1. hexagonal NbSi2: PBEsol volume 14.4 Å³/atom; vs experiment: volume 14.60 Å³/atom (diffraction)
2. FePtNi4 (Cmmm), +4.5% biaxial strain in the (100) plane: OFR2 net moment 1.03 μB/atom
3. Sn2PtS6 (C2/m, No. 12), ε_biax = -1.5% in the (001) plane: optPBE-vdW volume 22.4 Å³/atom
4. ZrGeO4 (I41/amd): MACE-MPA-0 (machine-learned potential) elastic constant C44 79.38 GPa, Poisson's ratio (Hill average) 0.321, longitudinal speed of sound in a polycrystal 7.503 km/s, transverse speed of sound in a polycrystal 3.854 km/s, elastic Debye temperature 558.0 K